crystal; space group; system; theory; computed band gap [eV]; measured
β-gallium monosulfide; P6_3/mmc; -; PBE+D3; 1.55; band gap 2.5 eV
barium zinc oxysulfide; Cmcm; -; BLYP; 2.12; band gap 3.9 eV (powder, diffuse reflectance)
NaB15; Imma; -; HSE; 0.48; -
aurous iodide; P4_2/ncm; -; optB88-vdW; 1.41; -
α-manganese(II) molybdate; C2/m; -; HSEsol; 3.54; -
kamiokite (Fe2Mo3O8); -; DFT+U geometry obtained with the r2SCAN functional; B3LYP; 2.24; band gap 1.0 eV (polar hexagonal A2Mo3O8 (kamiokite type), single crystal, optical transmittance)
Cu3SbSe3; Pnma; -; optB86b-vdW; 0.47; optical gap 0.95 eV (roughly, from a Tauc plot for an indirect gap, at room temperature, by optical absorption, on a powder)
Li2WO3(TeO3); P2_1/c; -; r2SCAN, corrected for spin-orbit coupling; 3.90; -